Calculated properties

Compound, Symmetry, Case, Functional, Remark, Result, experiment
orthorhombic Ta2Si2CGe3, #35, -, r2SCAN+rVV10, -, electronic density of states near the Fermi level (within about 0.4 eV) 0.425 states/eV per atom, -
face-centered cubic Al, -, -, MEAM (force field), -, volume 16.5 A^3/atom, volume 16.41 Å³/atom (diffraction)
monoclinic Ga5N2Sb2As, #5, -, GGA-PBEsol, -, volume 19.0 A^3/atom, -
monoclinic Pt3PdSe3Te, #6, lattice parameters set to PdPt3S3Te values, GGA-PBEsol, -, ⟨d_NN⟩ 2.361 Å; mean distance d_avg of the 4 nearest atoms from the Se site 2.356 Å, -
Sn2SSe, -, "two-dimensional crystal, lattice parameters set to Ge2SSe values", GGA-PBEsol, -, E_vac − E_CBM 3.23 eV, -
rock-salt LaN, #225, -1.2% [001] uniaxial strain, GGA-PBEsol, -, strain energy 1.325 meV/atom; σ_uniaxial (tensile > 0) -2.211 GPa, -
Ba3HfZr2O9, Cmmm, -, LAK, doubtful, hole effective mass m_h* harmonically averaged over directions 1.235 m0, -
cubic AuW, #221, -, MACE-MPA-0 (machine-learned potential), -, ΔH_f 0.79 eV per atom, -
tetragonal HfTi2CN2, #107, +1.2% isotropic strain within the (001) plane, GGA-PBEsol, -, out-of-plane strain normal to (001) -0.515 %, -
rhombohedral Al2PBi, #166, +2.4% isotropic strain within the (0001) plane, optB88-vdW, doubtful: it includes the strain energy of another functional's geometry, strain energy -1.772 meV/atom, -
tetragonal Ni7FeCo6, #123, -, MEAM (force field), -, single-crystal elastic constant C11 101.9 GPa; single-crystal elastic constant C12 257.0 GPa; single-crystal elastic constant C13 170.2 GPa; single-crystal elastic constant C33 276.1 GPa; single-crystal elastic constant C44 109.3 GPa, -
ZnCdTe2, R3m, -, GGA-PBE, -, length of lattice vector a 4.519 Å; c lattice constant 44.55 Å; density ρ 5.475 g/cc; ⟨d_NN⟩ 2.739 Å; shortest bond length from Zn to its first coordination sphere 2.673 Å; maximum first-shell bond length around zinc 2.736 Å, -
rhombohedral SbI3, #148, -, HSE06@PBE, -, calculated bandgap energy 2.57 eV, band gap 2.2 eV
tetragonal GaInP2, #115, lattice parameters set to InGaAs2 values, GGA-PBE, -, softest optical mode frequency at q = 0 (negative if unstable) 83.30 cm⁻¹, -
tetragonal Al2Ni, #139, -, r2SCAN meta-GGA, -, volume 13.0 A^3/atom, -
orthorhombic TaSbO5, #26, -, GGA-PBE, -, volume 16.2 A^3/atom, -
monoclinic Ge2Sb2Te5, #8, -3% [001] uniaxial strain, r2SCAN meta-GGA, -, volume 31.3 A^3/atom, -
Sn3TaSe8, -, "two-dimensional crystal, ε_biax = +3% in plane", r2SCAN meta-GGA, -, strain energy 18.19 meV/atom; average in-plane stress (tensile positive) 2.168 N/m, -
hexagonal Li9Ge4, #194, "[1-100], [11-20] shear strain component = +2.25%", GGA-PBEsol, -, electronic density of states near the Fermi level (within about 0.4 eV) 0.203 states/eV per atom, -
orthorhombic AlMg, #74, -, GGA-PBE, -, electronic density of states near the Fermi level (within about 0.4 eV) 0.421 states/eV per atom, -
TiNb4CN4, C2/m, +3% uniaxial strain along [100], DFT-LDA, -, calculated bandgap energy 0.00 eV, -
SrIn2Ta2O9, I4/mmm, at 4 GPa, r2SCAN meta-GGA, -, calculated bandgap energy 0.60 eV, -
cubic NiRhMnSi, #216, -, GGA-PBEsol, -, ΔH_f -0.43 eV per atom, -
tetragonal W2Ta3C5, #139, -, PET-OMAD-S (machine-learned potential), -, shear modulus (VRH average) 148.2 GPa; Young's modulus (Voigt–Reuss–Hill average) 386.2 GPa; single-crystal elastic constant C11 526.6 GPa; single-crystal elastic constant C12 298.9 GPa; single-crystal elastic constant C13 173.6 GPa; single-crystal elastic constant C33 597.2 GPa, -
orthorhombic NiPtCoCu, #47, -, optB88-vdW, -, magnetic moment 0.65 μB per atom, -
NbTaTe2Se2, -, two-dimensional crystal, GGA-PBE, -, electronic density of states near the Fermi level (within about 0.2 eV) 0.777 states/eV per atom, -
tetragonal TiCs3F7, #127, -1.2% isotropic strain within the (001) plane, GGA-PBE, -, out-of-plane strain normal to (001) 1.060 %, -
rhombohedral AlBN2, #160, -, DFT-LDA, -, volume 8.0 A^3/atom, -
trigonal Au3Li3PAs, #156, -, GGA-PBEsol, -, ΔH_f -0.32 eV per atom, -
monoclinic NbTi3Hf2N6, #12, +2% isotropic strain within the (001) plane, r2SCAN meta-GGA, -, electronic density of states near the Fermi level (within about 0.4 eV) 0.423 states/eV per atom; strain energy 15.07 meV/atom; mean in-plane stress (negative in compression) 11.44 GPa, -
In3GaSbAs3, Pm, -, PET-OMAD-S (machine-learned potential), -, shear modulus (VRH average) 23.46 GPa; Young's modulus (Voigt–Reuss–Hill average) 60.89 GPa; Hill-averaged Poisson ratio 0.298; estimated Vickers hardness (empirical correlation) 3.542 GPa; longitudinal sound velocity v_l (polycrystalline) 3.822 km/s; v_t (polycrystal) 2.050 km/s, -
tetragonal MoBaS4, #88, -, PET-MAD-S 1.6+D3(BJ) (machine-learned potential), -, volume 27.7 A^3/atom, -